[DFT (LDA)] TiTaAl2 intermetallic [Amm2], neutral vacant Ta site (site 3 of 3), 24-atom cell, μi = μi(pure element) (remark: doubtful: it includes the strain energy of another functional's geometry): E_form = 1.9 eV
[DFT (PBEsol)] Cs2AgSbCl6 double perovskite [Fm-3m]: directionally averaged hole effective mass (harmonic mean) = 0.369 mₑ
[PET-MAD-S 1.6 (machine-learned potential)] AlGa4P4Sb [Cm]: arithmetic mean of the Voigt and Reuss shear moduli = 44.11 GPa, Young's modulus (Voigt–Reuss–Hill average) = 109.7 GPa, highest zone-center phonon frequency of the computed cell = 426.7 cm^-1, energy relative to the composition-weighted average of Ga5P4Sb and Al5P4Sb in their Imm2 forms = -8.445 meV per atom
[DFT (PBEsol)] Ga3AsSb2(010) surface [Imm2], 12.7 Å thin film: ionization energy = 4.6 eV
[DFT (r2SCAN)] rock-salt CaSe, Pb incorporated on the Ca sublattice, 1 out of 16: unit cell dimension a = 5.963 angstrom, mean distance between the dopant and its 6 nearest neighbours = 3.039 angstrom, change in average atomic volume = 0.994 %
[HSEsol] CsCl-type CsH(110) surface, 13.6 Å thin film: computed min. direct gap = 3.410 eV [experiment: CsH (Fm-3m): band gap 4.4 eV (at zero pressure)]
[PBE+D3] InGa3Al3P7 (indium gallium aluminum phosphide) [Cm] (remark: doubtful: it includes the strain energy of another functional's geometry): E_f = -0.5 eV per atom
[DFT (PBE)] GaAl3N3P [P3m1] (remark: without LO-TO splitting): highest Γ-point phonon frequency = 717 cm^-1
[GFN1-xTB (tight binding)] Al4P2SbAs [Pm]: V/N = 22 Å^3/atom
[GW (G0W0@PBE)] Sn2GeSiO8 [P2/m]: computed E_gap = 3.4 eV
[DFT (PBE)] tetragonal LaC2 [I4/mmm], (100) surface, 3.9 Å film: density of states within about 0.2 eV of the Fermi energy = 0.329 states/eV per atom
[HSE06@PBE] Sn2S3Se [Cm], two-dimensional crystal, 2 monolayers: computed min. direct gap = 1.835 eV
[hybrid DFT (HSE06)] InGa2PAs2(11-20) surface [P3m1], 6.1 Å thin film: computed min. direct gap = 1.276 eV
[DFT (PBEsol)] Ga2NAs(11-20) surface [R3m], 7.1 Å thin film: γ_surf = 0.3 J/m²
[DFT (PBE)] Si2GeSn(11-20) surface [R3m], 6.1 Å thick hydrogen-passivated film: ionization energy = 4.7 eV
[WC] Ti2CN [R-3m], W substituting for Ti (next to 6 N), 25% W: density of states within about 0.4 eV of the Fermi energy = 0.341 states/eV per atom
[DFT (LDA)] Sn2SSe [Pmc21], sheet, 2 layers (remark: doubtful): ionization energy = 4.7 eV
[SevenNet-l3i5 (machine-learned potential)] ZrSiC2 [R3m] (remark: without LO-TO splitting): highest Γ-point phonon frequency = 735 cm^-1
[PW91] AuBi2 intermetallic [Fm-3m], (111) facet, 4.1 Å thin film: E_vac − EF = 4.1 eV
[SevenNet-l3i5+D3(BJ) (machine-learned potential)] In5SiGa2Te2Se6 [Cm], middle pair (remark: doubtful: the cell, or its vacuum, may be too small for this result): E_int of the pair (< 0 for attraction) = 0.391 eV
[DFT (PBEsol)] Mg3Cu2Ag3 intermetallic [C222]: density = 6.838 g/cm^3, average nearest-neighbour interatomic distance = 2.727 angstrom, unit cell dimension a = 5.433 angstrom, unit-cell edge length b = 8.490 angstrom, unit-cell edge length c = 5.514 angstrom, mean Cu–neighbor distance (12 nearest neighbors) = 2.832 angstrom
[DFT (PBEsol)] HfZr5N6 (hafnium zirconium nitride) [C2/m]: density of states within about 0.4 eV of the Fermi energy = 0.315 states/eV per atom
[DFT (PBEsol)] β-tin-type InSb(100) surface [I-4m2], 17.4 Å thin film: E_vac − EF = 4.2 eV [experiment: InSb (zinc blende, F-43m): work function 4.77 eV]
[PBE0] alpha-PbO2-type SnO2 [Pbcn], neutral O vacancy, 48-atom cell: computed width of the largest electronic gap close to EF = 2.704 eV, computed HOMO-LUMO energy gap ΔEHL = 2.704 eV [experiment: SnO2 (Pbcn): band gap 3.74 eV (film, optical transmission)]